Calculations on In7GaN8 (P3m1) with LAK yield an electron effective mass of 0.06 electron masses.
Calculations on MgZnO2 (R-3m) with MACE-MPA-0 (machine-learned potential) yield an energy relative to the Pmmn structure of 5.76 meV/atom.
Experimentally, Fe1 Pt1 (P4/mmm) has a volume of 13.70 Å³/atom (diffraction). Calculations on Fe1 Pt1 (P-6m2, hexagonal) with PBEsol yield a volume of 13.5 Å³ per atom.
Calculations on Fe2 In1 Rh3 (P-3m1, trigonal) with PBEsol yield a magnetic moment of 1.40 μB per atom.
With PBEsol, we obtain for Ba1 Co1 O1 Se1 (Cmcm, orthorhombic) a density of states within about 0.2 eV of the Fermi level of 0.598 states/eV per atom, a spin polarisation near the Fermi level of -57.38 % and a largest spin moment on one atom of 2.234 μB.
Calculations on Cu1 Ni1 (Amm2, orthorhombic) with PBEsol yield a volume of 10.8 Å³ per atom.
Measurements on CdS (P63mc) find a formation enthalpy of -161.9 kJ/mol (hexagonal). With PET-MAD-S 1.6 (machine-learned potential), we obtain for wurtzite cadmium sulfide (P63mc, hexagonal) (starting prototype: wurtzite) a formation energy of -0.83 eV per atom.
Calculations on La2 Lu1 O6 Y1 (Pm, monoclinic) with MACE-MPA-0 (machine-learned potential) yield a formation energy of -3.61 eV per atom.
With vdW-DF-cx, we obtain for Nb1 Se4 V1 (P-6m2, hexagonal) (biaxially strained by -1.6% in the (0001) plane) a magnetic moment of 0.13 μB per atom.
With PBEsol, we obtain for I1 Mg2 Sb1 (P-6m2, hexagonal) (at 0.5 GPa) a lattice constant a of 4.255 Å, a lattice constant c of 7.066 Å, a density of 4.456 g/cm³, a mean distance to the nearest neighbour of 2.945 Å and a mean distance from the Mg site to its 7 nearest neighbours of 3.018 Å.
With PET-OMat-S (machine-learned potential), we obtain for InGa2As2Sb (Imm2) (-1% biaxial strain in the (001) plane) a volume of 27.4 Å³ per atom.
Calculations on MoReTe4 (P-6m2) (at 4.5 GPa) with PBEsol yield a magnetic moment of 0.00 μB per atom.
With GW (G₀W₀@PBE), we obtain for Pb2 S3 Zn1 (P3m1, trigonal) a calculated band gap of 1.36 eV.
Calculations on Fe1 Li2 O3 (C2/m, monoclinic) (biaxially strained by +1% in the (001) plane) with PET-OMat-S (machine-learned potential) yield a volume of 9.0 Å³ per atom.
Calculations on a two-dimensional (2D) nanosheet of Sn1 Te5 with PBEsol yield a lattice constant a of 3.876 Å, a lattice constant b of 12.65 Å, a mean distance to the nearest neighbour of 2.926 Å and a height between the outermost atoms of 7.290 Å.
With GFN1-xTB (tight binding), we obtain for ordered In0.25Ga0.75P0.75As0.25 (P3m1, trigonal) a volume of 23.4 Å³ per atom.
Calculations on LaCo3B4O12 (R32) (+3% biaxial strain in the (0001) plane) with LAK yield an electron effective mass of 2.11 electron masses.
Calculations on Pd1 Pt1 (Fd-3m, cubic) with r2SCAN yield a calculated band gap of 0.00 eV.
With PBEsol+D3(BJ), we obtain for ordered Ga0.5Al0.5As0.25P0.75 (Fmm2, orthorhombic) (uniaxial strain ∥ [010]: -1%) an electron effective mass of 0.34 electron masses.
Calculations on zirconium germanate (ZrGeO4) (P4/nbm, tetragonal) with HSE06 yield a calculated band gap of 5.41 eV.
Calculations on ordered Ta0.2Nb0.8N (C2/m, monoclinic) (at 5 GPa) with r2SCAN yield a longest distance from Nb to its first shell of neighbours of 2.388 Å and a change in volume of -1.576 %.
Measurements on CdV2O6 (C2/m) find a volume of 12.01 Å³/atom (diffraction). With PBEsol, we obtain for cadmium metavanadate (CdV2O6) (C2/m, monoclinic) a volume of 13.9 Å³ per atom.
With r2SCAN, we obtain for Eu1 Sn3 (P4/mmm, tetragonal) a magnetic moment of 0.00 μB per atom.
Calculations on In1 Mg8 Ni3 (P-3c1, trigonal) with PBE yield a largest spin moment on one atom of 0.000 μB.